CaNi₂Si₂ (I4/mmm), (100) slab, t_film = 6.0 Å by PBE -> average nearest-neighbor distance 2.405 angstrom, film thickness (nucleus to nucleus) 4.142 angstrom, separation of the closest pair of atoms 2.218 angstrom
TeZn (F4̄3m), neutral vacant zinc site, 32 atoms per supercell by PBE -> average displacement of first-nearest-neighbor atoms away from the defect site -0.153 angstrom, maximum host-atom displacement 0.153 angstrom
ordered W₀.₇₅Mo₀.₂₅Si₂ (P2/m), neutral vacant tungsten site (site 1 of 2), 24 atoms per supercell by SCAN -> average DOS within approximately ±0.4 eV of the Fermi level 0.128 states/eV per atom
monoclinic GaTe (C2/m) by PBE+D3(BJ) -> length of lattice vector a 17.09 angstrom, cell parameter along the b axis 4.107 angstrom, cell length c 10.35 angstrom, crystal density 5.551 g/cm³, average nearest-neighbor distance 2.561 angstrom, conventional-cell β 102.8 deg; vs experiment: a = 17.404, b = 4.077, c = 10.456 Å (on the paper's own axes), density 5.44 g/cm³ (monoclinic)
zinc-blende CdSe (F-43m), (110) surface, 12.9 Å film by PBE (remark: doubtful: it includes the strain energy of another functional's geometry) -> specific surface energy 0.26 J m⁻²
ordered In₀.₅Ga₀.₅P (P3m1), neutral vacant indium site, relative to the pure elements, supercell of 36 atoms by PBEsol (remark: doubtful) -> energy of formation 3.45 eV
MoSi₂Ti (P6̄m2), (010) slab, t_film = 7.3 Å by PET-OMat-S (machine-learned potential) -> specific surface energy 1.89 J m⁻²
TaZrCN (P4/mmm) by PBEsol -> mean atomic volume 11.4 Å³/atom
NbP (I4₁md), (110) slab, t_film = 7.1 Å by PET-OMAD-S+D3(BJ) (machine-learned potential) -> specific surface energy 3.25 J m⁻²
Pt2Mo-type Ni₂V (Immm), (010) slab, t_film = 8.8 Å by PBE -> electron work function 4.51 eV
wurtzite AlP (P63mc) by SevenNet-l3i5+D3(BJ) (machine-learned potential) -> mean atomic volume 20.3 Å³/atom
AsCa₃O₈P (R3m) by PBEsol (remark: doubtful) -> directional harmonic mean hole mass ⟨1/mh*⟩⁻¹ 2.330 mₑ
SiO2 (Cc), (010) surface, 4.4 Å film by LDA -> calculated VBM–CBM gap 5.93 eV; vs experiment: bulk SiO2 (amorphous, fused silica): band gap 9.0 eV (298 K)
sulvanite Cu₃S₄V by LAK -> ΔEf -0.80 eV/atom
Mg3ZnSi4O12 (C2) by PBE+D3(BJ) (remark: doubtful: it includes the strain energy of another functional's geometry) -> ΔEf -2.67 eV/atom
β-Si3N4 (P63/m), (0001) surface, 4.4 Å film by PBE -> E_vac − E_VBM 5.84 eV
FeCo (Pm-3m), (110) surface, 7.9 Å film by PBEsol -> average DOS within approximately ±0.2 eV of the Fermi level 0.706 states/eV per atom, spin polarization ratio near the Fermi energy -55.65 %, maximum spin magnetic moment on a single atom 2.826 μ_B
Hf₂N₅TiWZr (Imm2) by r2SCAN+rVV10 (remark: doubtful: it includes the strain energy of another functional's geometry) -> Hf₂ZrTi₂N₅–Hf₂ZrW₂N₅ mixing energy (Imm2 endmembers as reference) 15.24 meV/atom
HfSiV (P4/nmm) by PBEsol -> calculated VBM–CBM gap 0.00 eV
MoS₅SeW₂ (Cm), two-dimensional crystal, thickness 1 layer by HSE06@PBE -> calculated VBM–CBM gap 2.26 eV
rock-salt ScN (Fm-3m), Zr substituting for Sc, 1 in 16 by PBE -> ΔE_sub -0.33 eV
AlBGa₂P₄ (P4̄2m) by PET-OMAD-S+D3(BJ) (machine-learned potential) -> compression modulus 101 GPa
ordered Cs₀.₅K₀.₅Cl (C2/m) by LDA -> mean atomic volume 28.5 Å³/atom
ordered Cd₀.₅Zn₀.₅Te (P3m1), (112̄0) slab, t_film = 6.7 Å by PBE -> CBM depth below vacuum 3.60 eV